Calculated properties

glaserite-type K$_3$O$_8$ScV$_2$ was studied in r2SCAN meta-GGA, where its lattice constant a equals 5.755 Å and its lattice constant c equals 7.422 Å. In the lab, it shows a = 5.764, c = 7.475 Å (single crystal, 293 K, single-crystal X-ray diffraction).
Within RS-DDH, S$_2$Si [P2$_1$/c, monoclinic] is found to have a calculated widest gap near the Fermi level of 4.775 eV and a calculated gap between filled and empty levels of 4.775 eV.
Within DFT (PBEsol), Y2Cu3GaGe4 [P-4m2] is found to have a density of states within about 0.4 eV of the Fermi level of 0.224 states/eV per atom.
Cd on the Al site (site 1 of 3) in Al$_4$In$_3$MgSr$_2$ [P-4m2, tetragonal] (1-in-16 replacement) was studied in rVV10 (remark: doubtful: it includes the strain energy of another functional's geometry), where its substitution energy equals -0.24 eV.
Within HISS, a (001)-oriented surface of HfO$_4$V [P2$_1$/c, monoclinic] (slab thickness = 14.6 Å) (remark: doubtful: it includes the strain energy of another functional's geometry) is found to have a surface energy of 1.26 J/m2.
Within SevenNet-0 (machine-learned potential), Fe3Ga2SiGe3 [Cmcm] is found to have a transverse speed of sound in a polycrystal of 1.876 km/s and an elastic Debye temperature of 262.9 K.
Within DFT-LDA, Au$_2$PdSn [I-4m2, tetragonal] is found to have a density of states within about 0.2 eV of the Fermi level of 0.461 states/eV per atom and a mean Fermi velocity of 6.676 10⁵ m/s.
Within DFT (PBEsol), a (110)-oriented surface of Al$_4$CoIr$_5$ [P4/mmm, tetragonal] (slab thickness = 6.3 Å) is found to have a mean distance to the nearest neighbour of 2.526 Å, a distance between the film's outermost nuclei of 4.476 Å and a shortest distance between two atoms of 2.457 Å.
AgAuLa$_4$Si$_4$ [Cm, monoclinic] was studied in r2SCAN meta-GGA, where its volume equals 24.4 Å³/atom.
A sheet of InGa3Se3S was studied in HSEsol, where its calculated widest gap near the Fermi level equals 2.632 eV and its calculated gap between filled and empty levels equals 2.632 eV.
Within r2SCAN meta-GGA, a neutral O interstitial in CaNi8 [I4/mmm] (27-atom cell) is found to have a largest shift of a host atom of 0.291 Å.
Within DFT (PBEsol), AuI$_2$Rb$_3$ [I4/mmm, tetragonal] is found to have a lowest optical phonon at the zone centre (negative if imaginary) of 17.38 cm⁻¹.
Within DFT-LDA, a (11-20)-oriented surface of Ti [R-3m, rhombohedral] (slab thickness = 4.3 Å) is found to have a work function of 3.30 eV. In the lab, Ti (P63/mmc) shows a work function of 4.3 eV.
Vanadium on the Ga site in beta-GaSe (1-in-16 replacement) was studied in HSE06+D3(BJ) (remark: doubtful: it includes the strain energy of another functional's geometry), where its substitution energy equals 0.77 eV.
Within r²SCAN-L, a neutral native At interstitial in AtCoO$_6$Ra [P312, trigonal] (27-atom supercell) (remark: doubtful: the moment doesn't fit the electron count, so bands are partly filled on this k-mesh) is found to have a net spin moment of the cell of 0.656 μB and a largest spin moment on one atom of 0.142 μB.
Within rSCAN, a 2D form of ordered GeS$_{0.5}$Te$_{0.5}$ [Pmc2$_1$, orthorhombic] (N = 4 layers) (remark: doubtful) is found to have an electron affinity of 3.56 eV.
BaCaCuO$_3$ [C2/m, monoclinic] was studied in DFT (PBEsol) (remark: without LO-TO splitting), where its top optical phonon equals 525 cm-1.
A (101)-oriented surface of AgSn [I4/m, tetragonal] (slab thickness = 8.9 Å) was studied in r2SCAN meta-GGA, where its surface energy equals 0.53 J/m2.
Ge$_2$SiTa$_3$V$_3$ [P-62m, hexagonal] was studied in DFT-LDA, where its net moment equals 0.19 μB/atom.
Within r²SCAN+SOC, a neutral Au-on-Mg antisite in MgAu3Cu [C2/c] (30-atom cell) is found to have a density of states within about 0.4 eV of the Fermi level of 0.285 states/eV per atom.
The (100) surface of Ti2PdNi2 [P4/mbm] (6.7 Å film) was studied in EAM (force field), where its surface energy equals 1.54 J/m2.
The neutral Hf vacancy in ordered Hf$_{0.5}$Ti$_{1.5}$C [P6$_3$/mmc, hexagonal] (48-atom supercell) was studied in HSE06 hybrid DFT, where its density of states within about 0.4 eV of the Fermi level equals 0.439 states/eV per atom.
A neutral N vacancy (3-fold site) in NaHCN2 [Pbcm] (40-atom cell) was studied in SCAN+rVV10, where its net spin moment of the cell equals 0.998 μB and its largest spin moment on one atom equals 0.285 μB.
Within r2SCAN meta-GGA, a (110)-oriented slab of Hf$_3$MoRu$_2$ (ca. 11 Å thick, outermost ruthenium exchanged for cobalt) is found to have a density of states within about 0.2 eV of the Fermi level of 0.904 states/eV per atom.
Within SevenNet-0 (machine-learned potential), AuC$_2$SV$_4$ [P-6m2, hexagonal] is found to have a bulk modulus of 194 GPa.
Within r2SCAN meta-GGA, SrSn2Te3 [Pmc21] is found to have a mean electron mass of 0.19 m_e.
Br$_2$Zn [I-42d, tetragonal] was studied in DFT (PBEsol), where its energy of formation equals -1.01 eV/atom. Measurements on Br2Zn (I41/acd) find a formation enthalpy of -78.6 kcal/mol (298 K).
A (001)-oriented surface of MoO$_6$Sc$_2$ [P4$_2$/mnm, tetragonal] (slab thickness = 4.6 Å) was studied in r2SCAN meta-GGA, where its calculated band gap equals 2.22 eV.
Hg13Bi2Se9Te6 [P1] (far pair) was studied in DFT-LDA (remark: doubtful: it includes the strain energy of another functional's geometry), where its interaction energy of the pair (negative for attraction) equals 0.068 eV.
Within HSEsol, a (100)-oriented surface of Ni$_3$Pt [I4/mmm, tetragonal] (slab thickness = 7.2 Å) (remark: doubtful: the cells may be in different spin or electronic states, so their differences needn't come from the stated change) is found to have a work function of 4.59 eV.
Al on the Si site (site 1 of 2) in keatite (O$_2$Si) [P4$_3$2$_1$2, tetragonal] (1-in-12 replacement) was studied in HSEsol, where its calculated widest gap near the Fermi level equals 6.545 eV, its calculated gap between filled and empty levels equals 0.169 eV, its net spin moment of the cell equals 1 μB and its largest spin moment on one atom equals 0.174 μB. When undoped O2Si (quartz, P3121) is measured, the band gap is 9.0 eV (approximate).
Within MS-PBEl, Al$_3$Ga$_2$N$_3$P$_2$ [R3m, rhombohedral] is found to have a density of states within about 0.4 eV of the Fermi level of 0.064 states/eV per atom.